Calculated properties

Within HSEsol, the B2NP (11-20) surface [R3m] (7.3 Å film) is found to have a calculated E_gap of 1.06 eV. Within vdW-DF-cx, GeSn2N4 [P21/m] is found to have a calculated E_gap of 0.54 eV. The (010) surface of HfZrO4 [Pc] (5.2 Å film) was studied in PBE0@PBE, where its calculated E_gap equals 6.54 eV. A two-dimensional structure of SnBiSbTe4 [R3m] (2 layers) was studied in HSEsol, where its calculated E_gap equals 0.65 eV. Within DFT (PBE), the (010) surface of HfSnO4 [Cmmm] (6.8 Å film) is found to have a calculated E_gap of 2.57 eV. Within rVV10, ordered GaTe0.5Se0.5 [R3m] is found to have a calculated E_gap of 0.25 eV. Experimentally, GaTe0.5Se0.5 (alloy, monoclinic, C2/m) has a band gap of 1.8 eV (nanostructure, photoluminescence). the α-cristobalite SiO2 (100) surface (7.5 Å film) was studied in DFT (PBE), where its calculated E_gap equals 6.17 eV. In experiments on bulk SiO2 (phase not stated), the band gap is 9.0 eV (indirect). Within HSE06@PBE, M-YTaO4 is found to have a calculated E_gap of 6.03 eV. Measurements on it find an optical gap of 5.0 eV (single crystal, absorption edge from Tauc plots of polarized transmittance).